Computed values

CoAu₃Cl₆ [C2/m] by DD-r2SCANH with spin-orbit coupling -> excess of the least direct gap over the band gap by DD-r2SCANH 0.03 eV
MgAgAs-type LuAuSn by HSE06 -> computed band gap 0.1 eV
YbOCl [R-3m] by r2SCAN+rVV10 -> volume 18 Å³/atom
Mg₄P₂Te [Fd-3m] by r2SCAN, harmonic -> lowest optical phonon at Γ (negative if imaginary) by r2SCAN 82 cm⁻¹, highest phonon at Γ without the LO shift by r2SCAN 394 cm⁻¹, lowest phonon among the waves that double the cell (negative if imaginary) by r2SCAN 56 cm⁻¹, most imaginary phonon (negative, or 0 if there is none) by r2SCAN 0 cm⁻¹, top of the phonon spectrum by r2SCAN 399 cm⁻¹, mean phonon frequency by r2SCAN 218 cm⁻¹
ZnMn₂F₆ [C2/m] by HSE06 -> net magnetic moment 0.6 μB/atom
Cs4Pb2Sn7 [Imm2] by r2SCAN -> net magnetic moment 0.0 μB/atom
CdS2O7 [P1] by r2SCANh -> formation energy -1.4 eV/atom
K₂TeCl₆ [P2₁/c] by HSEsol -> computed band gap 3.6 eV
NaMgAlF₆ [Cm] by r2SCAN -> volume 11 Å³/atom
NaLuS₂ [R-3m], compare: mixture by RPBE -> volume in RPBE 22.97 Å³ per atom, formation energy in RPBE -1.769 eV per atom; vs experiment: volume 21.49 Å³/atom (293 K, diffraction)
BiOsO₄ [C2/c] by r2SCAN -> formation energy -1.2 eV/atom
Np₃Pd₂BiAs₂ [R-3m] by PBE -> formation energy -0.5 eV/atom